V2Mo5S13 (R3)
functional: DFT-r2SCAN
atomic volume: 18.0 A^3/atom

intermetallic Co2NiGa3 (P-3m1, no. 164)
functional: DFT-r2SCAN
atomic volume: 11.8 A^3/atom

thallium beryllium selenide (Tl2BeSe2) (Ibam, no. 72)
functional: HSE06+D3
atomic volume: 25.0 A^3/atom

NNaO4Rb2 (P2_1/m, no. 11)
functional: DFT-r2SCAN
atomic volume: 14.9 A^3/atom

pyrochlore Cd2O7Ta2
functional: DFT-r2SCAN
atomic volume: 12.8 A^3/atom
observed: volume 12.71 Å³/atom (diffraction)

delafossite AlCuO2 (R-3m, no. 166)
functional: DFT-HSE06
atomic volume: 10.0 A^3/atom
observed: volume 10.04 Å³/atom (diffraction)

niobium zinc germanide (Nb4ZnGe3) (I4/mcm, no. 140)
functional: DFT-r2SCAN
atomic volume: 16.2 A^3/atom

Ba2CuIO2 (C2/m, no. 12)
functional: DFT-PBE
atomic volume: 27.2 A^3/atom
observed: Ba2CuIO2 (P21/m): volume 28.10 Å³/atom (diffraction)